Simulation summary

Formula & Space group & System & Method & Remark & Result & experimental value \\
\hline
CH4N2Se & Pmc21 & using the CH4N2S cell parameters & B3PW91 & doubtful: a control may not isolate what it is meant to, or may not be quite as described & calculated smallest direct gap 4.390 eV & - \\
AgInTe2 & Pna21 & - & evGW0@r2SCAN & - & calculated band-gap energy 0.74 eV & AgInTe2 (chalcopyrite, I-42d): band gap = 0.96 eV \\
Rb2AgF5 & P4/mmm & uniaxially strained by -0.5% along [100] & v2-sregTM & - & density of states N(E) averaged over approximately EF ± 0.2 eV 0.639 states/eV per atom & - \\
In4Ga2Se5S & P3m1 & -2.4% uniaxial strain along [1-100] & PET-MAD-S 1.6+D3(BJ) (machine-learned potential) & - & strain energy per atom 3.334 meV/atom; uniaxial stress (+ tensile, − compressive) -1.656 GPa & - \\
BaAuSeF & P4/nmm & - & DFT (LDA) & - & calculated smallest direct gap 0.405 eV & - \\
UGe3 & Pm-3m & - & DFT-PBEsol & - & atomic volume 17.8 Å³ per atom & volume = 18.60 Å³/atom (diffraction) \\
TaWS2Se2 & P-3m1 & - & r2SCAN+D3(BJ) & - & ρ 8.149 g/cc; avg. NN distance rNN 2.477 Å; a-axis lattice constant 3.308 Å; c-axis length 25.24 Å; ⟨dNN⟩ (Ta site, 6-fold coordination) 2.511 Å & - \\
Nb3CrN4 & R-3m & - & DFT (LDA) & - & spin polarisation of the electronic states near the Fermi level 3.56 % & - \\
CaAg2Ge2 & I4/mmm & - & TM & - & density of states N(E) averaged over approximately EF ± 0.2 eV 0.294 states/eV per atom & - \\
YRu2NiGa4 & R-3m & on the lattice of YCo2NiGa4 & DFT (r2SCAN) & - & elastic stiffness coefficient c33 181.8 GPa; elastic stiffness coefficient c44 85.71 GPa; polycrystalline Poisson's ratio ν (Hill average) 0.330; polycrystalline longitudinal sound velocity 5.479 km/s; aggregate shear-wave velocity VS 2.760 km/s; Debye characteristic temperature from elastic data 374.9 K & - \\
Al2B2N3As & Imm2 & - & r2SCAN+rVV10 & - & electron band mass 0.50 m₀ & - \\
BaGeAs2O8 & C2/m & biaxial ε∥ = +0.8%, (001) plane & HSE12 & - & calculated band-gap energy 5.45 eV & - \\